Li₂NaCs₂Br₅ (C2/m, no. 12) | r2SCAN | volume per atom 32.5 A^3/atom
ZnSnGe2O7 (C2), neutral Zn-on-Ge antisite, 33-atom cell, from the pure elements | MACE-MPA-0 (machine-learned potential) | defect formation energy 4.00 eV
Ge₁₅C (P1, no. 1), neutral Va(Ge) defect (site 2 of 15), supercell size: 32 atoms | SCAN | density of states within about 0.4 eV of the Fermi energy 0.182 states/eV per atom
Au₄Si, film, in (110) orientation,, ~8 Å thick, outermost Au replaced by Cd | optB88-vdW | electron work function 4.00 eV
W₂Nb₂S₇Te (P1, no. 1), neutral Va(S) defect (site 1 of 7), supercell size: 24 atoms | LDA | density of states within about 0.4 eV of the Fermi energy 0.374 states/eV per atom
ZrNi2Al5 (C2/m), Sc substituting for Zr, 1 in 4 | HSE06 | density of states within about 0.4 eV of the Fermi energy 0.223 states/eV per atom
GaZn₂LiO₄ (I4̄2m, no. 121), Ag(Zn) defect, 1 out of 8 | AM05 | total spin magnetic moment of the cell 0.999 μ_B | maximum local spin moment 0.306 μ_B
Cr₂NiS₄ (C2/m, no. 12), (001) surface plane, thickness t = 15.4 Å | PBEsol | total magnetic moment per atom 0.52 μ_B/atom
MoTa₃As₄P₄ (Cm, no. 8), Nb(Ta) defect (next to 5 As, 3 P and 3 Ta), 1 out of 9 | HSE06 | density of states within about 0.4 eV of the Fermi energy 0.218 states/eV per atom
rhombohedral Sb, Hf(Sb) defect, 1 out of 54 | N12 (remark: doubtful) | density of states within about 0.4 eV of the Fermi energy 0.286 states/eV per atom
SrNaBO₃ (C2/m, no. 12) | PBEsol | volume per atom 12.1 A^3/atom
ZnTe (F-43m), W substituting for Zn, 1 in 16 | SCAN+rVV10 | computed widest gap in the density of states around EF 1.121 eV | computed ε(lowest unoccupied) − ε(highest occupied) 0.538 eV [experiment: undoped ZnTe (F-43m): band gap = 2.26 eV (298 K)]
Al₂CuCo (Fm3̄m, no. 225), Zn(Cu) defect, 1 out of 8 | rev-vdW-DF2 (remark: doubtful: it includes the strain energy of another functional's geometry) | substitution energy E_sub 0.67 eV
HgCd₃S₄ (Amm2, no. 38) | r2SCAN | bulk modulus B0 60 GPa
Au₂SrGe₂ (P4/nmm, no. 129) | PET-OMat-S (machine-learned potential) | volume per atom 22.3 A^3/atom [experiment: Au2SrGe2 (I4/mmm): volume = 21.05 Å³/atom (diffraction)]
Co₂RuTa (I4/mmm, no. 139), neutral Va(Ta) defect, 32-atom host supercell, chemical potentials taken from the elemental phases | PBEsol | defect formation energy 4.47 eV
BaGeP₂ (I4̄2d, no. 122), (110) surface plane, thickness t = 10.2 Å | PBEsol | specific surface energy 0.53 J m⁻²
BiSnTi₄N₂ (P6̄m2, no. 187) | r2SCAN | volume per atom 15.0 A^3/atom
CoVSi (R3̄m, no. 166), (112̄0) surface plane, thickness t = 7.5 Å | r2SCAN+rVV10 (remark: doubtful: it includes the strain energy of another functional's geometry) | specific surface energy 2.22 J m⁻²
Ga₃PtSr (I4mm, no. 107), (100) surface plane, thickness t = 13.1 Å | PBEsol | electron work function 3.84 eV
AlBaSiH (P3m1, no. 156) | PBEsol | median optical transition energy E_med 2.595 eV
NbLaBa₂O₆ (I4/m, no. 87), neutral Va(O) defect (6-fold site), supercell size: 40 atoms | r2SCAN (remark: doubtful: the moment doesn't fit the electron count, so bands are partly filled on this k-mesh) | total spin magnetic moment of the cell 1.333 μ_B | maximum local spin moment 0.099 μ_B
ZnBaSi (P6₃/mmc, no. 194), (112̄0) surface plane, thickness t = 4.3 Å | r2SCAN | ionization potential 2.72 eV
trirutile VTa₂O₆, Pt(Ta) defect, 1 out of 8 | r2SCAN+rVV10 (remark: not the ground state; doubtful: the moment doesn't fit the electron count, so bands are partly filled on this k-mesh) | total spin magnetic moment of the cell 10.33 μ_B | maximum local spin moment 2.019 μ_B